According to DFT (r2SCAN), a (11-2) slab of Ti7SnNb8Sb8O48 (P1, #1) has a γ_surf of 1.0 J/m². At the r2SCAN0 level, Ba24Sr11CaO36 (Pmm2, #25) shows a calculated band gap of 4.5 eV. According to DFT (r2SCAN), Nd3Si6N11 (P4bm, #100) has a formation energy from the elements of -1.5 eV per atom. According to DFT (r2SCAN), a hydrogen interstitial (H_{i}) in Pd15InBi4 (P4/mmm, #123) has a H binding energy (one added atom) of -0.02 eV, a volume change on inserting one H atom of 1.9 Å3 and a change in the cell's net magnetic moment due to a single hydrogen interstitial of 0.00 μB. At the r2SCAN+U level, a native oxygen interstitial (O_{i}) in Ba6La2Fe4O15 (Cc, #9) shows an O binding energy (one added atom) of 0.12 eV, a volume change on inserting one O atom of 3.8 Å3, a change in the cell's net magnetic moment due to a single oxygen interstitial of 0.00 μB and a magnitude of the volume change on inserting one O atom of 3.84 Å3. At the r2SCAN+rVV10 level, Tl2CdSnS4 (I-42m) shows a theoretical density of 6.28 g/cm^3, an E_hull (compound itself excluded from the hull) of 7 meV/atom and an energy of cohesion of 3.28 eV per atom. According to r2SCAN+rVV10, MgMo3S4 (P-1, #2) has a theoretical density of 5.22 g/cm^3, an E_hull (compound itself excluded from the hull) of -9 meV/atom and an energy of cohesion of 5.01 eV per atom. According to hybrid DFT (HSE06), ScP5 (P21/m, #11) has a calculated E_g (direct) of 1.19 eV. According to DFT (r2SCAN), a (111) slab of Nb3Co3C (Fd-3m, #227) has a H adsorption energy (r2SCAN) of -1.11 eV. At the HSEsol level, PbMg17Zn18Se18S18 (P3m1, #156) shows a calculated band gap of 2.3 eV. According to r2SCAN+rVV10, the neutral zinc vacancy (V_{Zn}) in Zn3SeS2 (Cc, #9) has a change in total supercell magnetisation on introducing a vacancy of 1.36 μB. According to hybrid DFT (HSE06), MoO(SO4) (P-1, #2) has a calculated E_g (direct) of 2.23 eV, a calculated electronic band gap E_g with SOC included of 2.12 eV, a theoretical density of 3.86 g/cm^3 and an E_hull (compound itself excluded from the hull) of 9 meV/atom. According to DFT (r2SCAN), a (100) slab of Cu6Al5 (Cmm2, #35) has a γ_surf of 1.4 J/m². According to DFT (r2SCAN), anti-Ruddlesden–Popper Ca4Bi2O has a formation energy from the elements of -1.7 eV per atom. At the DFT (r2SCAN) level, a (10-11) slab of Sc3Au2Hg3 (P-62m, #189) shows a γ_surf of 1.1 J/m². At the DFT (r2SCAN) level, Cu6GaO8 (Fm-3m) shows a theoretical density of 5.26 g/cm^3, an E_hull (compound itself excluded from the hull) of 68 meV/atom, an energy of cohesion of 4.16 eV per atom and a total DOS at the Fermi energy of 0.04 per eV per atom. According to DFT (r2SCAN), germanium diselenide (P42/nmc, #137) (gap: HSE06, wavelength: 589, thickness: 500) has a calculated Kane energy E_P of the lowest direct interband transition of 1.96 eV. According to r2SCAN+U, Ba3Fe2O6 (I4/mmm, #139) has a largest atomic magnetic moment of 3.72 μB, a net magnetization of 0.00 T and an energy advantage of parallel spin alignment over the best alternative arrangement of -168 meV per magnetic atom. At the derived from the study of a defect (r2SCAN, against HSE06's band edges), and from the study of self-trapping (r2SCAN, with the carrier's self-interaction removed) level, Ca3Ta2O8 (I41/a, #88) shows an energy change on substituting a proton for a hole of -1.38 eV. At the r2SCAN+rVV10 level, Ag3VS4 (P-43m) shows a shear modulus of elasticity of 9 GPa and an E-modulus of 24 GPa. According to DFT (r2SCAN), a (012) slab of Hf2CuAs (P21/m, #11) has a WF of 4.0 eV. At the r2SCAN+rVV10 level, a (10-10) slab of gallium(III) sulfide (P-3m1, #164) (remark: perhaps lowered by a distortion) shows a γ_surf of 0.3 J/m². At the DFT (r2SCAN) level, a (211) slab of Ti6PtBi (Pm-3, #200) shows a WF of 3.7 eV. According to r2SCAN+U+rVV10, VReOF5·4H2O (P21, #4) has a calculated E_g (direct) of 1.22 eV and a calculated electronic band gap E_g with SOC included of 1.02 eV. At the DFT (r2SCAN) level, the neutral strontium vacancy (V_{Sr}) in SrCa(O2)2 (C2, #5) shows a change in total supercell magnetisation on introducing a vacancy of 2 μB. At the DFT (r2SCAN) level, Fe6Ga2Al (Cm, #8) shows a theoretical density of 7.45 g/cm^3, an E_hull (compound itself excluded from the hull) of 16 meV/atom, an energy of cohesion of 4.28 eV per atom and a total DOS at the Fermi energy of 0.37 per eV per atom. According to PBE0, orthorhombic La2CoO4 (Cmce) has a formation energy from the elements of -2.9 eV per atom. At the DFT (r2SCAN) level, a (100) slab of LiNdTiO4 (P4/nmm, #129) shows a γ_surf of 1.0 J/m². Experimentally, SiO2 (amorphous, fused silica) has a band gap of 9.0 eV (298 K). At the hybrid DFT (HSE06) level, β-cristobalite silica (I-42d, #122) shows a calculated band gap of 7.6 eV. As measured, LiGaSi2O6 (C2/c) has a volume of 10.12 Å³/atom (303 K, diffraction). According to DFT (r2SCAN), LiGaSi2O6 (C2/c, #15) has a cell volume per atom of 10 Å³/atom. In the lab, BaSi (Cmcm) shows a formation enthalpy of -100.2 kJ/mol (powder, Knudsen effusion vapour pressures). At the r2SCAN+rVV10 level, barium monosilicide (Cmcm, #63) shows a formation energy from the elements of -0.6 eV per atom. At the HSE06, as a correction to r2SCAN level, a (10-1) slab of La2B4O9 (P-1, #2) (remark: about 1.4 eV less on a face of like energy) shows a depth of the HSE06 conduction band minimum below the vacuum level of 1.08 eV and an E_vac − E_VBM (HSE06) of 7.98 eV.